First-principles data

| Formula | Space group | Theory | Bulk modulus B0 [GPa] | expt. |
|---|---|---|---|---|
| TbBiV2W2O12 | Pc | r²SCAN+U | 148 | - |
| Sc3ZnC | Pm-3m | r²SCAN | 100 | - |
| HgBeTe2 | I-42d | r²SCAN+rVV10 | 52 | - |
| SiB4O8 | I-42m | r²SCAN | 53 | - |
| κ-Ga2O3 | Pna21 | r²SCAN | 201 | Ga2O3 (β, C2/m): bulk modulus = 185 GPa (298 K, Voigt average of measured single-crystal stiffnesses) |
| W2Ir3B5 | Amm2 | r²SCAN+rVV10 | 329 | - |
| Cu2FeSiSe4 | I-42m | r²SCAN | 72 | - |
| Sr3SnS4 | R3m | r²SCAN | 45 | - |
| LiPtAl2 | Fm-3m | PBEsol | 134 | - |
| LiAsTe2 | R-3 | r²SCAN | 15 | - |
| RuP | P-1 | r²SCAN | 218 | - |
| Si2C5 | Pna21 | r²SCAN | 54 | - |
| Ba2BiTe | C2/m | r²SCAN+rVV10 | 28 | - |
| NaPdAl4As2 | R-3m | r²SCAN | 59 | - |
| zincblende CuI | - | r²SCAN | 44 | bulk modulus = 35.5 GPa |
| VO | Pbcm | r²SCAN | 189 | - |
| GaAsHI | P3m1 | r²SCAN+rVV10 | 27 | - |
| ScC | Pmmn | PBEsol | 159 | - |
| As2SO8 | Cc | r²SCAN+rVV10 | 117 | - |
| RaIn4Se7 | P31 | r²SCAN | 20 | - |
| Sr3Ti3O8 | Pmmm | r²SCAN | 162 | - |
| Ca3Sc4O8 | R-3m | r²SCAN | 141 | - |
| Ti6CuCd | Pm-3 | r²SCAN | 112 | - |
| In3As2P | Imm2 | r²SCAN+rVV10 | 64 | - |
| FeSi | Pm-3m | r²SCAN | 273 | bulk modulus = 225 GPa (powder, experimental equation of state to 67 GPa) |
| La3TaV2O9 | P21/c | r²SCAN+U | 153 | - |
| Na2PdC2 | P-3m1 | r²SCAN | 49 | - |
| La4NiOs6Pt | R-3m | r²SCAN | 173 | - |
| CaTa3O6 | Immm | r²SCAN | 204 | - |
| Sc5AsTe5 | C2/m | r²SCAN+rVV10 | 61 | - |
| HgIn2Te4 | P-42c | r²SCAN+rVV10 | 31 | HgIn2Te4 (defect stannite, I-42m): bulk modulus = 29.9 GPa (single crystal, 77 K, ultrasonic) |
| spinel CdAl2S4 | Fd-3m | r²SCAN | 88 | CdAl2S4 (defect chalcopyrite, I-4): bulk modulus = 44.6 GPa (second-order Birch-Murnaghan fit, high-pressure X-ray diffraction) |